First-principles data

DFT-PBEsol predicts that Hf3TiO8 in I-42m has a theoretical smallest direct gap of 3.482 eV.
GFN1-xTB (tight binding) predicts that SnGe in F-43m has a transverse speed of sound in a polycrystal of 2.008 km/s and an elastic Debye temperature of 220.5 K.
SCAN gives CsCl-type CoSi a magnetic moment of 0.45 μB per atom.
DFT-PBEsol gives Co3Ni3Cd2N2 in P4mm a theoretical band gap of 0.00 eV.
DFT (r2SCAN) predicts that α-CdSO4 (remark: doubtful) has a hole mass (harmonic mean over directions) of 5.715 m_e.
hybrid DFT (HSE06) predicts that CuGaO2 in R3m has a theoretical band gap of 0.00 eV. As measured, CuGaO2 (phase not stated) has an optical gap of 3.6 eV (direct absorption edge, at F and L points).
DFT-PBEsol gives Co2ScSi2 in I4/mmm a density of states within about 0.2 eV of the Fermi level of 0.528 states/eV per atom.
PET-OMat-S (machine-learned potential) predicts that MnFe3Co2Ni2 in Fmmm (+2% biaxial strain in the (001) plane) has a volume of 11.9 Å³ per atom.
optB88-vdW gives Ca3TiCAs2 in P-6m2 a density of states within about 0.2 eV of the Fermi level of 0.566 states/eV per atom, a spin polarisation near the Fermi level of 3.72 % and a largest spin moment on one atom of 0.797 μB.
PBE+D3 gives a sheet of As a theoretical band gap of 0.38 eV.
DFT-PBE predicts that Ca2Au2Pb in P4/mbm (-1% axial strain in the [110] direction) has a density of states within about 0.2 eV of the Fermi level of 0.402 states/eV per atom and a uniaxial stress, positive in tension of -0.636 GPa.
MACE-MPA-0 (machine-learned potential) gives Au in Fm-3m (at 5 GPa) a volume of 17.5 Å³ per atom. Experimentally, Au (Fm-3m) at ambient pressure has a volume of 16.96 Å³/atom (diffraction).
DFT (r2SCAN) predicts that Ta2NbVO10 in Pm (-2.4% equibiaxial strain in (001)) has a hole mass (harmonic mean over directions) of 2.346 m_e, an energy relative to the unstrained cell of 15.00 meV/atom and a mean in-plane stress, positive in tension of -7.796 GPa.
DFT (LDA) predicts that CoPd3Ge2Si2 in Pm (P = 3 GPa) has a density of states within about 0.2 eV of the Fermi level of 0.282 states/eV per atom.
DFT-PBE gives CaVPt in Pbcm a volume of 20.8 Å³ per atom.
PET-OMat-S+D3(BJ) (machine-learned potential) gives a sheet of Bi2Te3 (+1% biaxial strain in its plane) a lowest optical phonon at the zone centre (negative if imaginary) of 37.08 cm⁻¹.
DFT-PBEsol gives Hf3ZrO8 in P-42m a lattice constant a of 5.036 Å, a lattice constant c of 5.142 Å, a density of 9.610 g/cm³, a mean distance to the nearest neighbour of 2.057 Å and a longest distance from Hf to its first shell of neighbours of 2.060 Å.
GLLB-SC predicts that a 2D form of In2SeS has a theoretical band gap of 2.77 eV.
BLYP predicts that B2 IrAl (remark: doubtful: it includes the strain energy of another functional's geometry) has a formation energy of -0.93 eV per atom. As measured, it has a formation enthalpy of -185 kJ/mol, or -0.961 eV per atom (give or take 0.018, by direct synthesis calorimetry).
DFT-PBEsol predicts that WC-type MoC (same cell size and shape as MoN) has a mean distance to the nearest neighbour of 2.165 Å and a mean distance from the C site to its 6 nearest neighbours of 2.165 Å.
MACE-MPA-0+D3(BJ) (machine-learned potential) gives InGa2AsSb2 in Cm (remark: without LO-TO splitting) a highest zone-center phonon of 234 cm⁻¹.
DFT (LDA) gives Ru7Co in Amm2 (+0.5% axial strain in the [001] direction) a density of states within about 0.2 eV of the Fermi level of 0.945 states/eV per atom.
AM05 gives Ag3AsO3 in R3c an electron effective mass of 1.16 electron masses.
DFT (r2SCAN) predicts that Zn4Sn2SiGeN8 in P1 (-3% biaxial strain in the (001) plane, other dimensions held) has a theoretical smallest direct gap of 1.796 eV.